Q: What does SevenNet-l3i5 (machine-learned potential) give for breithauptite (NiSb) (space group P63/mmc) (+3% uniaxial strain along [0001])?
A: The mean atomic volume is 17.7 A^3/atom.
Experimentally, unstrained NiSb (P63/mmc) has a volume of 17.22 Å³/atom (diffraction).

Q: What does PET-OMat-S (machine-learned potential) give for cubic WBeO4 (space group F-43m)?
A: The mean atomic volume is 20.7 A^3/atom.

Task: estimate the r²SCAN result for In (space group I4/mmm).
Answer: mean atomic volume 26.3 A^3/atom
Experimentally, it has a volume of 25.49 Å³/atom (diffraction).

Task: estimate the PBE+rVV10L result for hexagonal Ga2Y (space group P6/mmm).
Answer: mean atomic volume 20.8 A^3/atom
Experiment gives Ga2Y (P6/mmm) a volume of 21.05 Å³/atom (diffraction).

Q: What does PET-OMAD-S (machine-learned potential) give for trigonal Ga3Ni2 (space group P-3m1) (+1% isotropic strain within the (0001) plane)?
A: The mean atomic volume is 13.7 A^3/atom.
In the lab, unstrained Ga3Ni2 (P-3m1) shows a volume of 13.89 Å³/atom (diffraction).

Task: estimate the r²SCAN result for tetragonal IrZr2 (space group I4/mcm).
Answer: mean atomic volume 20.4 A^3/atom

Task: estimate the PBEsol result for TlLi2Sb (space group Fm-3m).
Answer: mean atomic volume 21.0 A^3/atom

Q: What does optB88-vdW give for NiAs-type PtSn (space group P63/mmc) (at 6 GPa)?
A: The mean atomic volume is 20.5 A^3/atom.
When PtSn (P63/mmc) at ambient pressure is measured, the volume is 19.78 Å³/atom (diffraction).